Task: estimate the LDA result for the (111) surface of Mn3Ir (Pm-3m) (8.2 Å film) (remark: doubtful).
Answer: magnetic moment per atom 0.0 Bohr magnetons per atom

Q: What does r2SCAN give for a (100)-oriented monoclinic Fe₈Co₂Si surface (C2/m, no. 12) (6.9-Å-thick slab)?
A: The electron work function is 4.4 eV.

Task: estimate the HISS result for substitutional magnesium on the strontium site in tetragonal SrTiO₃ (1 out of 8).
Answer: theoretical largest gap near EF 4.359 eV and theoretical highest occupied to lowest unoccupied eigenvalue gap 4.359 eV
Measurements on undoped SrTiO3 (perovskite, I4/mcm) find a band gap of 3.26 eV (single crystal, 3 K, optical absorption).

Task: estimate the PBEsol result for substitutional cesium on the rubidium site in orthorhombic RbBaBr₃ (Pmmn, no. 59) (1 out of 6).
Answer: ΔE_sub -0.2 eV

Task: estimate the HISS result for ZrGeO4 (P4/nbm) (remark: doubtful: the cell and its end members may not have kept one structure).
Answer: formation energy referenced to the Pbcn phases of GeO₂ and ZrO₂ -22.36 meV per atom

Task: estimate the PBEsol result for substitutional zirconium on the hafnium site (site 1 of 3) in monoclinic Hf₅C₄N (C2/m, no. 12) (1 out of 15).
Answer: ΔE_sub 0.1 eV

Q: What does HSE06 give for the (101) surface of ZrCr2Al4 (I4/mmm) (7.9 Å film)?
A: The electron work function is 4.6 eV.

Task: estimate the LDA result for Fe2PtNi (I4/mmm).
Answer: N(E) within ~0.2 eV of EF 0.705 states/eV per atom, average electron speed at the Fermi level 3.854 10⁵ m/s, electron spin polarization in an energy window around EF -33.22 % and largest atomic spin magnetic moment 2.658 μ_B

Q: What does DD-r2SCANH give for substitutional titanium on the tin site in tetragonal Cd₂SnSe₄ (I4̄, no. 82) (1 out of 5)?
A: The theoretical largest gap near EF is 2.364 eV and the theoretical highest occupied to lowest unoccupied eigenvalue gap is 2.364 eV.

Q: What does HSE12 give for a neutral Cu vacancy in CaCu4In (F-43m) (24-atom cell)?
A: The N(E) within ~0.4 eV of EF is 0.290 states/eV per atom.

Q: What does WC give for a neutral scandium-on-zinc antisite defect (site 1 of 3) in tetragonal ScAu₄Zn₃ (P4/mmm, no. 123) (32-atom supercell, elemental reference states) (remark: doubtful: it includes the strain energy of another functional's geometry)?
A: The formation energy is -0.4 eV.

Q: What does r2SCAN give for the (110) surface of V4WIr5 (P4/mmm) (7.7 Å film)?
A: The electron work function is 4.9 eV.

Task: estimate the PET-MAD-S 1.6 (machine-learned potential) result for GaAl4P2As3 (I-4m2).
Answer: mean atomic volume 22 Å3/atom

Task: estimate the WC result for a neutral vacancy on the gold sublattice (next to 8 Au, 1 Hf and 3 In) in monoclinic HfAu₆In (C2/m, no. 12) (calculated in a cell of 32 atoms).
Answer: N(E) within ~0.4 eV of EF 0.278 states/eV per atom

Q: What does PBEsol+DMFT give for substitutional iron on the manganese site (site 1 of 2) in tetragonal Mn₃Ge (I4/mmm, no. 139) (1 out of 24)?
A: The largest persistent d-electron local moment in the paramagnet is 2.114 μ_B and the maximum instantaneous local moment of a d shell is 2.695 μ_B.

Q: What does HSE06 give for the (010) surface of ScBi2S4Cl (C2/m) (5.9 Å film)?
A: The theoretical min. direct gap is 1.752 eV.